Simulation summary

RbCaSbBr6 [P312] | DFT (PBEsol) | lowest ω_opt(Γ) (< 0 if imaginary) 18.89 cm-1 | average high-frequency dielectric constant 3.405 | static refractive index n(0) averaged over directions 1.845 | extraordinary minus ordinary refractive index -0.151
Mn2C [I4/mcm], on the lattice of Mn2B | PET-OMat-S (machine-learned potential) | lowest ω_opt(Γ) (< 0 if imaginary) -138.6 cm-1
Y2C electride, +0.8% equibiaxial strain in (0001) | DFT (r2SCAN) | lowest ω_opt(Γ) (< 0 if imaginary) 127.0 cm-1
CaMnSe2O8 [C2/m], at the lattice parameters of CaMnS2O8 | DFT (PBEsol) | lowest ω_opt(Γ) (< 0 if imaginary) -86.11 cm-1
ilmenite-type LiNbO3 [R-3], +1% biaxial strain in the (0001) plane | DFT (PBEsol) | lowest ω_opt(Γ) (< 0 if imaginary) 166.8 cm-1 | average high-frequency dielectric constant 4.479 | static refractive index n(0) averaged over directions 2.116 | extraordinary minus ordinary refractive index -0.426; vs measured: unstrained LiNbO3 (R3c): electronic permittivity = 4.5 (single crystal, at 1060 nm, square of refractive index at 1.06 um), refractive index = 2.29 (at 633 nm, zero field), size of the birefringence = 0.09 (single crystal, at 589 nm)
NiSn2 [Pnnm] | DFT (PBEsol) | lowest ω_opt(Γ) (< 0 if imaginary) 59.98 cm-1
Ta2NbN3 [P-62c] | DFT (r2SCAN) | lowest ω_opt(Γ) (< 0 if imaginary) 152.6 cm-1
CsAlSi [P-6m2] | hybrid DFT (HSE06) | lowest ω_opt(Γ) (< 0 if imaginary) 70.51 cm-1
HfV2C2 [R-3m] | SevenNet-l3i5 (machine-learned potential) | lowest ω_opt(Γ) (< 0 if imaginary) 161.4 cm-1
PbSn4Se5 [R-3m] | MACE-MPA-0 (machine-learned potential) | lowest ω_opt(Γ) (< 0 if imaginary) 33.25 cm-1
Zr3Ti3CuSe2 [P-62m] | DFT (PBEsol) | lowest ω_opt(Γ) (< 0 if imaginary) 130.6 cm-1 | phonon-limited in-plane resistivity ρab at 300 K 132.1 uOhm cm | 300 K lattice-scattering resistivity along c 20.64 uOhm cm | λep 0.242 | 300 K electron mean free path 5.535 nm
ordered CdSe0.5Te0.5 [R-3m] | DFT (PBEsol) | lowest ω_opt(Γ) (< 0 if imaginary) 35.37 cm-1
Ga4AlAs5 [I-4m2] | DFT (PBEsol) | lowest ω_opt(Γ) (< 0 if imaginary) 58.49 cm-1
Cs2PdCl6 [Fm-3m] | DFT (PBEsol) | lowest ω_opt(Γ) (< 0 if imaginary) 50.43 cm-1
InCl2Br [C2/m] | rVV10 | lowest ω_opt(Γ) (< 0 if imaginary) 52.67 cm-1
Zr3AuGa5 [P-62m] | DFT (PBEsol) | lowest ω_opt(Γ) (< 0 if imaginary) 11.95 cm-1
ZrPtAg [I4mm] | MACE-MPA-0 (machine-learned potential) | lowest ω_opt(Γ) (< 0 if imaginary) 109.1 cm-1
In2Al4P3Bi3 [P3m1] | MACE-MPA-0 (machine-learned potential) (remark: doubtful: it relaxed to a cell whose proportions differ from the given one's by over 8%) | lowest ω_opt(Γ) (< 0 if imaginary) 18.15 cm-1
InGeCrF6 [P3], +1.5% uniaxial strain along [11-20] | rVV10 | lowest ω_opt(Γ) (< 0 if imaginary) 50.51 cm-1
Rh2O3(II)-type In2O3, +1.5% axial strain along [010] at fixed cross-section | DFT (r2SCAN) | lowest ω_opt(Γ) (< 0 if imaginary) 96.58 cm-1 | average high-frequency dielectric constant 4.755 | static refractive index n(0) averaged over directions 2.181; vs measured: unstrained In2O3 (Ia-3): electronic permittivity = 3.95, refractive index = 2.093 (at 589.3 nm, minimum-deviation prism)
Sr2Ca2Mg2P2BiSb [Cm] | DFT (PBEsol) | lowest ω_opt(Γ) (< 0 if imaginary) 45.62 cm-1
K3Sc2AlSb3H3 [R3] | DFT (PBEsol) | lowest ω_opt(Γ) (< 0 if imaginary) 34.22 cm-1 | average high-frequency dielectric constant 6.771 | static refractive index n(0) averaged over directions 2.602
CoRu3 [C2/m] | hybrid DFT (HSE06) | lowest ω_opt(Γ) (< 0 if imaginary) 115.3 cm-1
NaMgSb [F-43m] | DFT (LDA) | lowest ω_opt(Γ) (< 0 if imaginary) 186.7 cm-1 | extraordinary minus ordinary refractive index 0.000